{"compound": "monoclinic Ag2CoIn3Sn2", "space_group": "#6", "method": "PBE", "density [g/cm³]": 7.949, "mean distance to the nearest neighbour [Å]": 2.734, "lattice constant a [Å]": 5.887, "lattice constant b [Å]": 4.263, "lattice constant c [Å]": 7.131, "β of the conventional cell [°]": 91.12}
{"compound": "rhombohedral AlW3", "space_group": "#166", "method": "PBEsol", "density [g/cm³]": 15.48, "mean distance to the nearest neighbour [Å]": 2.748, "lattice constant a [Å]": 5.576, "lattice constant c [Å]": 20.74, "mean distance from the Al site to its 12 nearest neighbours [Å]": 2.809}
{"compound": "orthorhombic barium nickel fluoride (BaNiF4)", "space_group": "#36", "method": "PBE", "density [g/cm³]": 4.959, "mean distance to the nearest neighbour [Å]": 2.115, "lattice constant a [Å]": 4.200, "lattice constant b [Å]": 14.76, "lattice constant c [Å]": 5.880, "mean distance from the Ni site to its 6 nearest neighbours [Å]": 2.043, "measured": "a = 4.14 Å (on the paper's own axes)"}
{"compound": "cubic gallium nitride", "method": "LDA", "density [g/cm³]": 6.266, "mean distance to the nearest neighbour [Å]": 1.932, "lattice constant a [Å]": 4.461, "mean distance from the N site to its 4 nearest neighbours [Å]": 1.932, "measured": "density 6.095 g/cm³ (zincblende), a = 4.511 Å (cubic)"}
{"compound": "monoclinic GeS2Se2Si", "space_group": "#5", "system": "C2 ordered phase, 50% dissimilar pairs", "method": "LDA", "density [g/cm³]": 3.864, "mean distance to the nearest neighbour [Å]": 2.204, "lattice constant a [Å]": 7.827, "lattice constant b [Å]": 9.064, "lattice constant c [Å]": 7.821, "β of the conventional cell [°]": 90.05}
{"compound": "cubic BaHfO6SrTi", "space_group": "#216", "system": "-1.6% isotropic strain within the (001) plane", "method": "PBEsol", "density [g/cm³]": 7.053, "mean distance to the nearest neighbour [Å]": 2.130, "shortest distance from Sr to its first shell of neighbours [Å]": 2.811, "longest distance from Sr to its first shell of neighbours [Å]": 2.848, "strain normal to the (001) plane [%]": 0.947}
{"compound": "cubic GeV3", "space_group": "#221", "method": "PBEsol", "density [g/cm³]": 7.068, "mean distance to the nearest neighbour [Å]": 2.656, "lattice constant a [Å]": 3.755, "mean distance from the V site to its 12 nearest neighbours [Å]": 2.656}
{"compound": "monoclinic F8HfZr", "space_group": "#3", "method": "PBE+D3(BJ)", "density [g/cm³]": 5.561, "mean distance to the nearest neighbour [Å]": 2.123, "lattice constant a [Å]": 4.998, "lattice constant b [Å]": 4.986, "lattice constant c [Å]": 5.630, "β of the conventional cell [°]": 116.2}
{"compound": "cubic cobalt (Co)", "space_group": "#225", "method": "PBEsol", "density [g/cm³]": 9.425, "mean distance to the nearest neighbour [Å]": 2.449, "lattice constant a [Å]": 3.463, "mean distance from the Co site to its 12 nearest neighbours [Å]": 2.449, "measured": "density 8.8 g/cm³ (fcc, 298 K), a = 3.554 Å (fcc, X-ray diffraction)"}
{"compound": "tetragonal HfS8Ta2Zr", "space_group": "#89", "method": "PBEsol", "density [g/cm³]": 6.434, "mean distance to the nearest neighbour [Å]": 2.419, "lattice constant a [Å]": 6.203, "lattice constant c [Å]": 5.956, "mean distance from the Ta site to its 4 nearest neighbours [Å]": 2.373}
{"compound": "HgZnSe2", "space_group": "P3m1", "system": "P3m1 order with 12% unlike pairs", "method": "PBE", "density [g/cm³]": 6.494, "mean distance to the nearest neighbour [Å]": 2.571, "lattice constant a [Å]": 4.227, "lattice constant c [Å]": 28.03}
{"compound": "tetragonal AlLa2O6Sc", "space_group": "#127", "method": "PBEsol", "density [g/cm³]": 6.238, "mean distance to the nearest neighbour [Å]": 2.048, "lattice constant a [Å]": 5.512, "lattice constant c [Å]": 7.811}